First-principles data

## Ga2Al3NAs4 (I-4m2, tetragonal)
PET-OMat-S (machine-learned potential) results
mean atomic volume: 20.2 A^3/atom

## WMo3S4Se4 (P3m1, trigonal), (0001) biaxial strain, ε∥ = +2.4%, ε⊥ = 0
GFN1-xTB (tight binding) results
remark: doubtful: it relaxed to a cell whose proportions differ from the given one's by over 8%
computed band gap Eg: 0.45 eV

## ordered HgS0.5Se0.5 (P3m1, trigonal)
r2SCAN meta-GGA results
remark: without LO-TO splitting
highest-frequency Γ mode without LO–TO splitting: 239 1/cm

## Cs2TlBiCl6 (Fm-3m, cubic)
HSE06@PBE results
computed min. direct gap: 2.403 eV

## ordered In0.5Ga0.5P (Pmn21, orthorhombic)
HSE06@PBE results
computed min. direct gap: 1.775 eV
observed: In0.5Ga0.5P (alloy, F-43m): band gap = 1.9 eV (295 K)

## tetragonal Sr2MgWO6
DFT (PBE) results
average ε∞: 4.341
isotropically averaged refractive index n(λ → ∞): 2.083
extraordinary minus ordinary refractive index: 0.014
lowest optical-branch frequency at the BZ center (negative for an imaginary mode): -27.63 1/cm

## Cs2NaLaCl6 (P4/mmm, tetragonal)
TPSS results
computed band gap Eg: 4.03 eV

## AlB4N3As2 (Cm, monoclinic)
GFN1-xTB (tight binding) results
remark: doubtful: it relaxed to a cell whose proportions differ from the given one's by over 8%
mean atomic volume: 12.2 A^3/atom

## ordered Sn0.75Si0.25O2 (R-3, rhombohedral)
revPBE results
computed min. direct gap: 1.484 eV

## V8CN (P4/mmm, tetragonal), under an applied pressure of 6 GPa
DFT (PBE) results
D(E) averaged from about 0.2 eV below to about 0.2 eV above EF: 1.259 states/eV per atom

## FeCoNi2 (Pmmm)
rev-vdW-DF2 results
remark: not the ground state
magnetic moment: 0.00 μB per atom

## Ge2MoCrTe6, sheet, +0.5% uniaxial strain in its plane, at right angles to a shortest lattice vector
rVV10 results
computed band gap Eg: 0.20 eV

## FeCoB2 (Pmc21), -3.6% biaxial strain in the (001) plane, other dimensions held
SCAN results
D(E) averaged from about 0.2 eV below to about 0.2 eV above EF: 0.311 states/eV per atom
spin polarisation of the electronic states near the Fermi level: -52.11 %
largest on-site spin moment: 1.349 Bohr magnetons

## NaSnN (P63mc), -3% uniaxial strain along [0001]
DFT (PBEsol) results
mean atomic volume: 16.9 A^3/atom
observed: unstrained NaSnN (P63mc): volume = 17.44 Å³/atom (220 K, diffraction)

## CoCuSn2 (P-6m2, hexagonal), under uniaxial strain of -1% in the [11-20] direction
DFT (PBE) results
D(E) averaged from about 0.2 eV below to about 0.2 eV above EF: 0.770 states/eV per atom
strain energy: 0.453 meV per atom
uniaxial tensile stress (negative in compression): -0.671 GPa

## 4H-Ag (P63/mmc)
DFT (PBE) results
remark: doubtful
⟨vF⟩: 13.53 10⁵ m/s

## GaSe, freestanding sheet, under an in-plane biaxial strain of -0.8%
DFT (PBEsol) results
CBM depth below vacuum: 3.63 eV

## Cd2MgS3 (P3m1, trigonal)
WC results
computed min. direct gap: 1.465 eV

## ordered Mg0.5Zn0.5O (R-3m, rhombohedral), under uniaxial strain of -0.75% in the [0001] direction
r2SCAN meta-GGA results
remark: without LO-TO splitting
highest-frequency Γ mode without LO–TO splitting: 560 1/cm

## TiInN2 (C2/m, monoclinic), under uniaxial strain of +1% in the [010] direction
DFT (PBE) results
unit cell dimension a: 10.39 Å
lattice parameter b: 3.167 Å
unit-cell parameter c: 5.697 Å
density: 6.840 g/cc
nearest-neighbor distance averaged over all atoms: 2.156 Å
shortest bond length from In to its first coordination sphere: 2.227 Å

## Co3Pd4Ni3 (Cm, monoclinic), under uniaxial strain of -2.4% in the [100] direction
r2SCAN meta-GGA results
magnetic moment: 0.96 μB per atom

## La2TiFeO6 (P4/mmm, tetragonal)
r2SCAN meta-GGA results
remark: doubtful: it includes the strain energy of another functional's geometry
E_form: -3.17 eV/atom

## Cs2Ge2Cl3Br3 (Cm, monoclinic), under an applied pressure of 0.5 GPa
r²SCAN+D3(BJ) results
me*: 0.14 mₑ

## ScAlTe2H2 (Pmm2, orthorhombic), under an applied pressure of 8 GPa
DFT (PBEsol) results
D(E) averaged from about 0.2 eV below to about 0.2 eV above EF: 0.171 states/eV per atom

## TaS2, freestanding sheet
PET-OMat-S (machine-learned potential) results
lowest optical-branch frequency at the BZ center (negative for an imaginary mode): 227.8 1/cm

## MoSeTe (R3m), +2.4% biaxial strain in the (0001) plane, other dimensions held
HSE06@PBE results
computed min. direct gap: 1.708 eV

## SnGeO2S2 (Cmmm, orthorhombic), under an applied pressure of 4 GPa
r²SCAN+rVV10 results
remark: doubtful
D(E) averaged from about 0.2 eV below to about 0.2 eV above EF: 0.066 states/eV per atom

## TaNb3N4 (C2/m), at 2.5 GPa
SCAN results
computed band gap Eg: 0.00 eV

## Li4AgBr5 (I4/mmm, tetragonal), under an applied pressure of 0.5 GPa
DFT (PBE) results
mean atomic volume: 21.8 A^3/atom

## YNi2Ge2 (I4/mmm, tetragonal)
DFT (PBEsol) results
density: 7.475 g/cc
nearest-neighbor distance averaged over all atoms: 2.481 Å
unit cell dimension a: 4.012 Å
unit-cell parameter c: 9.703 Å
avg. NN distance at the Y site (18 neighbors): 3.177 Å
observed: a = 4.043, c = 9.763 Å (CeAl2Ga2 type)

## YGaN2 (P3m1, trigonal)
MACE-MPA-0 (machine-learned potential) results
remark: without LO-TO splitting
highest-frequency Γ mode without LO–TO splitting: 556 1/cm

## ordered Hf0.5Zr0.5Se2 (I-4m2, tetragonal), under uniaxial strain of -1.5% in the [001] direction
DFT (PBE) results
lowest optical-branch frequency at the BZ center (negative for an imaginary mode): -27.98 1/cm